Experimentally, TiCdO3 (Pm-3m) has a volume of 10.55 Å³/atom (diffraction). With r2SCAN, we obtain for cubic TiCdO3 a cell volume per atom of 11.4 Å³ per atom. Calculations on Sn3HfO8 (Pmmm, No. 47) with HSE06@PBE yield a calculated lowest direct bandgap of 3.388 eV. With MACE-MPA-0 (machine-learned potential), we obtain for GaOsBa2O6 (Fm-3m, No. 225) (remark: not the ground state) a polycrystalline P-wave velocity of 5.276 km/s, a polycrystalline shear wave velocity of 2.849 km/s and a θD^el of 398.9 K. Experimentally, TiMgO3 (R-3) has a volume of 10.25 Å³/atom (diffraction). With PBE, we obtain for TiMgO3 (I4/mcm, No. 140) a cell volume per atom of 10.6 Å³ per atom.